Calculated properties

Te2As2S [C2/m], (010) surface, 3.9 Å film / GGA-PBE / surface energy γ: 0.10 J m⁻²
ordered In0.75Ga0.25Te [#97] / PET-MAD-S 1.6 (machine-learned potential) / formation energy per atom: -0.33 eV/atom
nickel monosilicide, film with its surfaces parallel to the (001) planes, thickness of about 11 Å, with substitution of the outermost Ni by Pd / GGA-PBE / avg. NN distance r_NN: 2.362 Å / vertical distance between the top and bottom atoms: 10.11 Å / shortest interatomic distance between a substituted site and the remainder of the film: 2.358 Å
cerussite (lead carbonate), (010) slab, 7.7 Å thick layer / GGA-PBEsol / valence band maximum below the vacuum level: 6.85 eV
ordered InTe0.5Se0.5, freestanding sheet / HSE06@PBE (remark: doubtful) / valence band maximum below the vacuum level: 5.96 eV
ordered In0.25Al0.75N [#156], Si_Al center (site 1 of 3), doped with 8.33% silicon / PBEsol+D3(BJ) (remark: doubtful) / total spin magnetic moment of the cell: 0.066 Bohr magnetons / largest local magnetic moment (spin contribution): 0.004 Bohr magnetons
Zn2STe [R3m], In substituting for Zn (next to 3 S and 1 Te), 1 in 14 / GGA-PBE / calculated largest E_g near the Fermi energy: 0.784 eV / calculated energy separation between the highest filled and lowest empty states: 0.000 eV; vs experiment: undoped ZnS0.5Te0.5 (alloy): band gap 2.36 eV
B2NP [#160], (11-20) slab, 7.3 Å thick layer / LAK / CBM depth below vacuum: 4.53 eV
ordered Sn0.125Ge0.75Si0.125 [#156] / r²SCAN / density of states within about 0.4 eV of the Fermi energy: 0.057 states/eV per atom
tantalum pentoxide [#12], (001) slab, 6.9 Å thick layer / HSE06@PBE / valence band maximum below the vacuum level: 7.63 eV
iron monoboride [#62], (001) slab, 5.9 Å thick layer / LDA / work function φ: 5.12 eV; vs experiment: FeB (Pnma): work function 3.6 eV
sodium carbide [#142], (110) slab, 11.8 Å thick layer / AM05 / valence band maximum below the vacuum level: 4.62 eV
rutile-type iridium oxide, (100) slab, 11.2 Å thick layer / GGA-PBEsol / avg. NN distance r_NN: 1.952 Å / extent of the slab's atomic coordinates along the surface normal: 10.88 Å / min. internuclear distance: 1.940 Å
Ta2Mo2O11 [#166], freestanding sheet, 2-layer-thick film / PBE+D3(BJ) / CBM depth below vacuum: 5.97 eV
tetragonal rutile vanadium dioxide / MACE-MPA-0 (machine-learned potential) / cell volume per atom: 10.3 Å³ per atom; vs experiment: volume 9.77 Å³/atom (diffraction)
MoVS4 [#187] / r2SCAN+D3(BJ) / density of states within about 0.4 eV of the Fermi energy: 0.156 states/eV per atom / spin polarisation near the Fermi level: -36.30 % / largest local magnetic moment (spin contribution): 0.851 Bohr magnetons